{"formula": "Zn5BeS3Se3", "sg": "Cm, No. 8", "case": "V_S⁰ (site 2 of 3), 36-atom supercell, referenced to the pure elements", "xc": "DFT-PBEsol", "remark": "doubtful: it relaxed to a cell whose proportions differ from the given one's by over 8%", "defect formation enthalpy ΔH_f [eV]": 3.62}
{"formula": "(010)-oriented Rb2HOCl surface", "sg": "P21/m, No. 11", "case": "6.6 Å thick film", "xc": "DFT-PBEsol", "IP [eV]": 4.23}
{"formula": "RuMoV6", "sg": "P4/mmm, No. 123", "xc": "DFT-r2SCAN", "D(E) averaged from about 0.4 eV below to about 0.4 eV above E_F [states/eV per atom]": 1.040}
{"formula": "Al2Y6N", "sg": "Fm-3m, No. 225", "xc": "PET-MAD-S 1.6 (machine-learned potential)", "formation energy from the elements [eV per atom]": -0.67}
{"formula": "ordered Sn0.2Ge0.8Se0.6Te0.4", "sg": "Cm, No. 8", "case": "V_Se⁰ (site 1 of 3), 30 atoms/cell", "xc": "PBE0", "remark": "doubtful", "calculated widest DOS gap near the Fermi level E_F [eV]": 0.596, "calculated highest occupied to lowest unoccupied eigenvalue gap [eV]": 0.596}
{"formula": "AlWMo2Nb2", "sg": "Cm, No. 8", "xc": "DFT-r2SCAN", "D(E) averaged from about 0.4 eV below to about 0.4 eV above E_F [states/eV per atom]": 0.770, "mixing enthalpy with respect to C2/m Mo4WAl and C2/m Nb4WAl [meV/atom]": -3.131}
{"formula": "Bi2Hg", "sg": "P-3m1, No. 164", "xc": "DFT-HSE06", "remark": "doubtful: it includes the strain energy of another functional's geometry", "formation energy from the elements [eV per atom]": 0.05}
{"formula": "Cu2Pd3Sr", "sg": "P6/mmm, No. 191", "xc": "MACE-MPA-0 (machine-learned potential)", "volume [Å³/atom]": 18.1}
{"formula": "orthorhombic ZnSiN2", "sg": "Pna21, No. 33", "case": "Ge_N (site 2 of 2), 1 of 16 replaced", "xc": "DFT-HSE06", "a [Å]": 5.398, "lattice constant b [Å]": 6.370, "length of lattice vector c [Å]": 5.070, "average nearest-neighbor distance at the 2-coordinate dopant site [Å]": 2.200, "relative change in mean atomic volume [%]": 5.817}
{"formula": "delafossite GaAgO2", "sg": "R-3m, No. 166", "case": "Ge_Ag, 1 of 7 replaced", "xc": "HSEsol", "calculated widest DOS gap near the Fermi level E_F [eV]": 1.434, "calculated highest occupied to lowest unoccupied eigenvalue gap [eV]": 0.000, "total spin moment m_s of the cell [μB]": 1, "highest spin moment of any atom [μB]": 0.161, "lab value": "undoped GaAgO2 (R-3m): optical gap 2.38 eV (optical onset)"}
{"formula": "Ti6CrMn3Ir2", "sg": "Amm2", "xc": "DFT-PBEsol", "D(E) averaged from about 0.4 eV below to about 0.4 eV above E_F [states/eV per atom]": 0.768, "spin polarisation near the Fermi level [%]": -23.49, "highest spin moment of any atom [μB]": 0.951, "mixing enthalpy with respect to Cmmm Ti6CrMn5 and Cmmm Ti6CrIr5 [meV/atom]": -92.07}
{"formula": "ordered Hf2BiSb0.5P0.5", "sg": "P-3m1, No. 164", "case": "Ag_Sb, 1 of 4 replaced", "xc": "DFT-r2SCAN", "D(E) averaged from about 0.4 eV below to about 0.4 eV above E_F [states/eV per atom]": 0.417}
{"formula": "WNbTa2S8", "sg": "P3m1, No. 156", "case": "V_S⁰ (site 8 of 8), 48 atoms/cell", "xc": "r2SCAN+SOC", "remark": "doubtful: the cells may differ in a second way, such as a distortion that only some of them made, so their differences needn't come from the stated change", "D(E) averaged from about 0.4 eV below to about 0.4 eV above E_F [states/eV per atom]": 0.488}
{"formula": "Ca3Mg3In2Ga", "sg": "P-62m", "case": "(10-10) surface, 6.9 Å film", "xc": "DFT-HSE06", "remark": "doubtful", "D(E) averaged from about 0.2 eV below to about 0.2 eV above E_F [states/eV per atom]": 0.659}
{"formula": "FeRu2HfC", "sg": "P4/mmm, No. 123", "case": "V_Fe⁰, 30 atoms/cell", "xc": "DFT-HSE06", "D(E) averaged from about 0.4 eV below to about 0.4 eV above E_F [states/eV per atom]": 0.258, "spin polarisation near the Fermi level [%]": -26.09, "total spin moment m_s of the cell [μB]": 11.54, "highest spin moment of any atom [μB]": 2.826}
{"formula": "Ga5NiIr6", "case": "(001) slab, roughly 13 Å in thickness, a {110} face of the cubic parent, outermost gallium substituted with cadmium", "xc": "DFT (LDA)", "D(E) averaged from about 0.2 eV below to about 0.2 eV above E_F [states/eV per atom]": 0.752, "highest spin moment of any atom [μB]": 0.001}
{"formula": "(110)-oriented AgNiPt4 surface", "sg": "P4/mmm, No. 123", "case": "7.8 Å thick film", "xc": "DFT-HSE06", "calculated band-gap energy [eV]": 0.00}
{"formula": "Al4AuSrGe2", "sg": "R-3m, No. 166", "case": "V_Sr⁰, 32-atom supercell, referenced to the pure elements", "xc": "vdW-DF3-opt2", "remark": "doubtful: it includes the strain energy of another functional's geometry", "defect formation enthalpy ΔH_f [eV]": 3.30}
{"formula": "MoN", "sg": "P3m1, No. 156", "case": "Zr_Mo, 1 of 18 replaced", "xc": "HSE03", "D(E) averaged from about 0.4 eV below to about 0.4 eV above E_F [states/eV per atom]": 0.460}
{"formula": "Ga3In3As2Sb4", "sg": "Cm, No. 8", "xc": "DFT-PBEsol", "calculated highest occupied to lowest unoccupied eigenvalue gap [eV]": 0.000}
{"formula": "MnGa", "sg": "R-3m", "xc": "DFT-HSE06", "D(E) averaged from about 0.4 eV below to about 0.4 eV above E_F [states/eV per atom]": 0.413, "spin polarisation near the Fermi level [%]": -54.94, "highest spin moment of any atom [μB]": 3.540}
{"formula": "BaLi2SiSTe3", "sg": "Cm, No. 8", "xc": "DFT-PBEsol", "formation energy from the elements [eV per atom]": -0.99}
{"formula": "beta-RbCrCl3", "sg": "C2/m", "case": "(100) surface, 18.0 Å film", "xc": "AM05", "remark": "not the ground state", "IP [eV]": 3.27}
{"formula": "(10-10)-oriented AlHf6As2 surface", "sg": "P-62m, No. 189", "case": "18.8 Å thick film", "xc": "TM", "workfunction [eV]": 3.77}